Simulation summary

According to LDA+U, BaPbZr2O6 (No. 107) has an effective mass of electrons of 0.56 m0. According to DFT (r2SCAN), Cs4ZnHgCl8 (No. 6) (remark: doubtful) has a mh* (harmonic average over directions) of 1.341 m0. At the DFT (r2SCAN) level, ordered InSe0.5S0.5 (No. 31) shows a length of lattice vector a of 4.050 Å, a unit-cell edge length b of 4.810 Å, a unit-cell parameter c of 10.84 Å, a density of 5.356 g/cm^3, an average nearest-neighbor distance of 2.568 Å and a smallest first-neighbour distance of selenium of 2.642 Å. At the DFT (r2SCAN) level, ZrMoC2 (No. 123) (-0.75% isotropic strain within the (001) plane) shows a density of electronic states g(E) within roughly 0.2 eV on either side of the Fermi level of 0.406 states/eV per atom, a mean Fermi speed of 6.547 10⁵ m/s and an average in-plane stress (tensile positive) of -5.105 GPa. At the DFT (r2SCAN) level, PbCaZr2O6 (No. 123) shows a calculated Eg^dir of 3.300 eV. At the DFT-PBE level, Ba2SrZrTi2O9 (No. 65) shows a heat of formation of -3.13 eV per atom. According to DFT (LDA), AgCl (No. 221) has a mean atomic volume of 17.6 Å^3/atom. Experiment gives AgCl (Fm-3m) a volume of 21.33 Å³/atom (diffraction). According to HSE06@PBE, Cs2HgSe (No. 221) has a calculated band gap of 0.95 eV. At the PET-OMAD-S (machine-learned potential) level, ZnSnN2 (No. 160) (+1% isotropic strain within the (0001) plane) shows a mean atomic volume of 13.7 Å^3/atom. According to DFT-PBE, Pt2Cu3 (R-3m) (+1% biaxial strain in the (11-20) plane) (remark: doubtful) has an average in-plane stress (tensile positive) of 3.078 GPa. According to GFN1-xTB (tight binding), Ga4InP4As (No. 160) has a bulk modulus B of 69 GPa. According to DFT-PBE, La4N3F3 (No. 10) (remark: without LO-TO splitting) has a highest optical phonon frequency at Γ of 537 1/cm. At the RPBE level, NaAg2AsS4 (No. 121) shows a mh* (harmonic average over directions) of 0.695 m0. At the DFT-PBEsol level, Cs2HgGeBr6 (No. 123) shows a mean atomic volume of 33.4 Å^3/atom. At the PBE0@PBE level, ordered Sn0.75Ge0.25O (No. 8) shows a calculated Eg^dir of 3.130 eV. According to PET-OMat-S (machine-learned potential), ordered In0.2Ga0.8As (No. 160) has a bulk modulus B of 56 GPa.